{"formula": "α-cristobalite SiO2(101) with 4.9 single silanols per nm²", "case": "reaction O-WF5* + GeH4 → O-WHF4* + GeH3F (ligand swap with a co-reactant; following O-H* + WF6 → O-WF5* + HF; the grafted W is bonded to one O of the surface), 1.63 nm² cell", "xc": "transition-state theory on HSE06-D3(BJ)//r²SCAN+rVV10", "remark": "not checked against measurements; the products lie above the transition state", "log10 of the rate coefficient in s⁻¹ for crossing the barrier out of the adsorbed state at 300 °C": -1.7, "log10 of the rate coefficient in s⁻¹ for crossing the barrier out of the adsorbed state at 400 °C": 0.1}
{"formula": "reaction SiH2Cl2* → SiHCl2* + H* on Ni/Si-terminated NiSi(111) precovered with 1.9 acac per nm²", "case": "1.54 nm² cell, acac: acetylacetonate", "xc": "harmonic transition-state theory on RPBE//rev-vdW-DF2", "remark": "the reactant is unbound in this method, so this means little", "log10 of the forward rate coefficient in s⁻¹ at 200 °C": 12.8, "log10 of the forward rate coefficient in s⁻¹ at 300 °C": 12.8, "log10 of the forward rate coefficient in s⁻¹ at 400 °C": 12.9}
{"formula": "gas-phase dissociative electron attachment e⁻ + Ta(NtBu)(NH2)2 → Ta(NtBu)(NH2)⁻ + NH2", "xc": "ωB97M-V//ωB97X-D3(BJ)", "remark": "not checked against measurements", "thermochemical onset at 0 K [eV]": 3.71}
{"formula": "non-crystalline TiO2", "case": "reaction Ti-O + HF → Ti-F + H-O of one molecule with one Ti-O bond, for one 1.79 Å Ti–O bond selected for low product energy, attacked Ti coordinated by 5 O, leaving O by 2 Ti, Ti–O–Ti angle 138°", "xc": "PBE0-D3(BJ) on r²SCAN+rVV10 geometries", "remark": "the same calculation in r2SCAN+rVV10 missed its lab check on reaction energies; a learned potential made the glass; other bonds change too; the search is unsure in glasses with a metal; the attacked bond doesn't fully break", "energy of reaction from the separated gas molecule and glass, negative when energetically favored [eV]": -1.25}
{"formula": "amorphous InGaZnO4 (a-InGaZnO4)", "case": "O atom (neighbours Ga at 1.86 Å (which has 4 O), Ga at 1.96 Å (5 O), Zn at 2.09 Å (4 O), In at 2.61 Å (5 O); 3.42 Å from the defect) at an O vacancy holding two H (charge +1; as H2; the missing O was bonded to 2 In and 1 Ga; nearest metals In at 2.1 Å, Ga at 2.3 Å, In at 3.0 Å, Ga at 3.7 Å and Ga at 3.8 Å)", "xc": "HSE06 on r²SCAN geometries", "remark": "not checked against measurements; a learned potential made the glass; it may ionize in a larger cell; this form is never the stable one in HSE06", "A_iso(¹⁷O) [MHz]": -74.6, "oxygen-17 principal hyperfine parameter A of smallest magnitude [MHz]": -68.4, "principal value of A(¹⁷O) with the second-largest magnitude [MHz]": -68.5, "principal ¹⁷O hyperfine coupling constant of largest magnitude [MHz]": -86.7}
{"formula": "Sc3As2", "sg": "Pnma", "case": "cell setting with b < a < c", "xc": "r2SCAN meta-GGA", "unit-cell parameter a [Å]": 7.143, "length of lattice vector b [Å]": 3.879, "lattice constant c [Å]": 14.764, "experimental value": "a = 10.375, b = 3.806, c = 10.375 Å (diffraction, on the paper's own axes)"}
{"formula": "ZrO2:(In,Nb) in the polar Pca2₁ phase, on 3.12% and 3.12% of cation sites respectively", "case": "cell relaxed to zero stress, single Zr30InNbO64 SQS, all units switched together via the tetragonal structure", "xc": "r²SCAN+rVV10", "V/N_cation at the transition state [Å³]": 33.99, "computed bandgap (at the transition state) [eV]": 3.8}
{"formula": "gas-phase reaction SiH2I2 → SiH2I + I", "xc": "PBE0-D3(BJ)", "remark": "not checked against measurements", "298 K enthalpy of reaction [kJ/mol]": 292.8, "ΔS_rxn (298 K, 1 bar) [J/(mol K)]": 137}
{"formula": "polar Pca2₁ phase of HfO2 with 6.25 cat.% Ta and N on 3.12% of anion sites", "case": "zero stress, single Hf30Ta2O62N2 SQS cell, homogeneous polarization switching with polar and spacer layers interchanged", "xc": "GGA-PBEsol", "remark": "the same calculation in r2SCAN+rVV10 missed its lab check; real films switch at far lower fields", "intrinsic coercive field for forward switching, from the steepest slope of the energy path [MV/cm]": 14.7, "theoretical intrinsic coercivity from the steepest slope of the polarization-reversal path, backward [MV/cm]": 14.0}
{"formula": "H interstitial in 2:1:1 (In:Ga:Zn) amorphous In-Ga-Zn oxide", "case": "site-averaged value", "xc": "HSE06 hybrid DFT", "remark": "a learned potential made the glass; not checked against measurements; in r2SCAN it would probably ionise first at some sites", "easiest single-hop barrier for hydrogen migration among the metal cations, charge state -1 [eV]": 0.82}
{"formula": "Cu2O(100) model of the Cu native oxide, with 5.6 bridging OH sites per nm²", "case": "reaction Ru(EtCp)2 → C14H17Ru* + H* (by C-H scission, and then H2O leaves to the gas; Ru(EtCp)2 = bis(ethylcyclopentadienyl)ruthenium) at a full inhibitor layer of bis(dimethylamino)dimethylsilane (bound by SiMe2(NMe2)2 + H* → SiC4H12N* + C2H7N; 1.4 per nm²), supercell area of 1.43 nm²", "xc": "optB88-vdW//r²SCAN+rVV10", "remark": "not checked against measurements", "ΔE‡ relative to the separated reactants [eV]": 0.62, "activation barrier from the adsorbed state [eV]": 1.63, "TS energy on the inhibited surface relative to that on the uninhibited surface, each at its best site [eV]": 0.13, "reaction energy with the products still adsorbed, referenced to the separated reactants [eV]": 0.31, "reaction energy from the separated reactants to the separated products [eV]": 1.02}
{"formula": "dissociation of an isolated SiF3Br molecule into SiF3 and Br⁻ upon capture of a free electron", "xc": "PBE0-D3(BJ)//ωB97X-D3(BJ)", "remark": "not checked against measurements", "thermochemical onset at 0 K [eV]": 0.90}
{"formula": "P on an Al site at the Σ3 (112)[1-10] symmetric tilt grain boundary of L1_2-ordered Al3Sc", "case": "1 solute atom per 1.64 nm²", "xc": "RPBE", "remark": "not checked against measurements", "E_seg,min (from a substitutional site in bulk Al3Sc, negative if bound) [eV]": -1.04}
{"formula": "In(OH)(g) dissociating to In(g) and OH(g)", "xc": "B2GP-PLYP-D3(BJ)//ωB97X-D3(BJ)", "remark": "not checked against measurements", "bond dissociation energy at 0 K [eV]": 4.04}
{"formula": "atomic Cl adsorbed on Si-terminated hexagonal MoSi2(10-11)", "xc": "rev-vdW-DF2", "ΔE_ZPE upon adsorption [eV]": 0.03, "Bader charge on the adsorbate (net) [e]": -0.69, "work function shift on adsorption at 1 adsorbate per 1.07 nm² [eV]": -0.13, "highest harmonic wavenumber of the adsorbate [cm⁻¹]": 249}
{"formula": "Si(001)-(2×1) with SB steps lacking rebonded edge atoms and H passivation away from the reaction site", "case": "reaction SiH2(g) → SiH2* (addition to dangling bonds; the Si atom bridges the two sites) at two neighbouring atoms of a step's edge (bare Si and bare Si), surface supercell of 4.73 nm²", "xc": "HSE06-D3(BJ)//r²SCAN+rVV10", "remark": "not checked against measurements; a structure isn't fully relaxed", "overall reaction energy, from the separated reactants to the product [eV]": -4.07}
{"formula": "isolated neutral N–Co atom pair", "case": "pair energy minus the sum of the isolated-atom energies, lowest state found", "xc": "scalar-relativistic ωB97M-V", "remark": "not checked against measurements", "pair potential V(r) at r = 0.9 Å [eV]": 30.11, "pair potential V(r) at r = 1 Å [eV]": 16.01, "pair potential V(r) at r = 1.1 Å [eV]": 7.718, "pair potential V(r) at r = 1.2 Å [eV]": 2.915, "pair potential V(r) at r = 1.3 Å [eV]": 0.337, "pair potential V(r) at r = 1.4 Å [eV]": -1.002}
{"formula": "Pt", "sg": "Fm-3m", "case": "free-standing wire, 0.44 nm across and running along [100],, 4-atom repeat unit", "xc": "GGA-PBEsol", "DOS at E_F [states/(eV atom)]": 2.08}
{"formula": "CH3CH(CH2)OH* dissociation to CH3CH(CH)OH* + H* at the (111) surface of rhodium", "xc": "optB88-vdW//rev-vdW-DF2", "remark": "not checked against measurements", "ΔE_rxn (species adsorbed separately) [eV]": -0.09}
{"formula": "the gas-phase dissociation 4-FC6H4NH2 → C6H6N (SMILES Nc1cc[c]cc1) + F", "case": "parent molecule: 4-fluoroaniline", "xc": "ωB97M-V//ωB97X-D3(BJ)", "remark": "not checked against measurements", "bond dissociation energy at 0 K [eV]": 5.51}
{"formula": "reaction 4 Zn(C2H5)2(g) + MoI4(g) → Mo(s) + 4 Zn(C2H5)I(g) + 4 C2H4(g) + 2 H2(g)", "xc": "ωB97M(2) with measured sublimation enthalpies", "remark": "the same calculation in ωB97M-V missed its lab check", "reaction enthalpy at 298 K [eV]": -1.41}
{"formula": "organosilica glass (SiCOH) with Si:CH3 = 3:1 (model composition Si30C10O55H30)", "case": "one Cl2 molecule, lowest-energy interstitial site of one cell, centre 2.39 Å from the nearest pristine host atom, shortest contact with the host Cl···H 2.69 Å", "xc": "r²SCAN on r²SCAN+rVV10 geometries", "remark": "not checked against measurements; the glass is a bond-switching model", "energy of solution from the gas phase (negative if energetically favourable) [eV]": -0.13}
{"formula": "Si3Ge (P-4m2) with P on 1.56% of the Ge sites (1.9×10²⁰ cm⁻³)", "case": "ordered alloy, periodic array of neutral dopants, at the undoped r2SCAN lattice, no spin-orbit coupling", "xc": "r2SCAN meta-GGA", "remark": "the same calculation in HSE06 missed its lab check", "computed change in E_g on adding as many electrons to the undoped host in jellium [eV]": 0.001}
{"formula": "Co_1 on clean TiC(100)", "xc": "r²SCAN+rVV10", "d_min(adatom–C) at the saddle point of the lowest-energy hopping path [Å]": 1.86, "vertical distance above the clean surface's outermost atom at the saddle of the minimum-barrier hop [Å]": 1.67, "Bader charge at the transition state of the lowest-barrier hop [e]": 0.30, "unsigned Hirshfeld spin moment of the adatom in the transition state for the easiest hop [μ_B]": 1.89}
{"formula": "CaSi2", "sg": "R-3m", "xc": "RPBE + defect scattering theory", "remark": "not checked against measurements", "dilute-limit defect resistivity per at.% of excess Ca, compensated by vacancies on the Si 6c site whose nearest neighbour is Si, 2.38 Å away [μΩ-cm]": 249, "residual resistivity per at.% excess Si in the dilute limit, with Ca vacancies as the compensating defect [μΩ-cm]": 51.3}
{"formula": "Ru(tmm)(CO)3 adsorbed on Ru(0001) precovered with 7.5 NH per nm²", "case": "1.59 nm² cell, tmm: trimethylenemethane", "xc": "rev-vdW-DF2", "d(C–H) in the adsorbate [Å]": 1.16, "longest C-O bond length in the adsorbate [Å]": 1.26}
{"formula": "a-SiOₓ with x = 1.75 and one extra Al atom", "case": "charge state +1, averaged over cells", "xc": "DD-PBE0 on r²SCAN geometries", "remark": "not checked against measurements; the glass is a bond-switching model", "migration energy barrier to a distance of 10 Å, referenced to the lowest site [eV]": 2.22}
{"formula": "5-layer stack of H-MoTe2 in AbA BcB CaC AbA BcB stacking", "case": "site order: bottom to top, uppercase = anion", "xc": "rev-vdW-DF2", "remark": "not checked against measurements", "vertical distance between the adjacent surface atomic planes of layers 1 and 2, counted from the bottom [Å]": 3.438, "vertical distance between the adjacent surface atomic planes of layers 2 and 3, counted from the bottom [Å]": 3.440, "vertical distance between the adjacent surface atomic planes of layers 3 and 4, counted from the bottom [Å]": 3.440, "vertical distance between the adjacent surface atomic planes of layers 4 and 5, counted from the bottom [Å]": 3.439}
{"formula": "amorphous In-Zn oxide (In:Zn = 1:1)", "case": "O atom (bonded to 2 In and 2 Zn; 3.93 Å from the defect) at interstitial H (charge -1; as H on metal; nearest metals In at 1.8 Å, Zn at 1.9 Å, In at 2.5 Å, In at 2.8 Å and Zn at 2.8 Å)", "xc": "HSE06 on r²SCAN geometries", "remark": "such values missed their lab check; a learned potential made the glass; usually not the lowest form at this charge", "C_Q(¹⁷O) [MHz]": -1.61}
{"formula": "In2O3 (Ia-3) with Sb on 6.25% of the In sites (1.9×10²¹ cm⁻³)", "case": "periodic array of neutral dopants, site beside 6 O, at the undoped r2SCAN lattice, no spin-orbit coupling", "xc": "TASK on r²SCAN geometries", "remark": "not checked against measurements", "energy of the lowest VBM-derived level in the doped crystal relative to the undoped VBM [eV]": -0.082, "spectral weight (SW) of the lowest of the levels split from the top of the valence band [%]": 43, "energy shift upon doping of the second-lowest component of the split valence band maximum [eV]": -0.035, "SW of the 2nd-lowest VBM sublevel [%]": 52}
{"formula": "In-doped wurtzite AlN with In on 8.33% of cation sites, filling adjacent (0001) planes one after another", "case": "supercell of Al44In4N48, σ_ij = 0 for all components", "xc": "r²SCAN+rVV10", "Bader charge of Al (average) [e]": 2.50, "Bader charge of In (average) [e]": 1.55, "Bader charge of N (average) [e]": -2.42}
{"formula": "gas-phase EI fragmentation pathway PbF3 + e⁻ → PbF2 + F⁺ + 2e⁻", "xc": "CCSD(T)//ωB97X-D3(BJ)", "remark": "not checked against measurements", "thermochemical onset at 0 K [eV]": 18.64}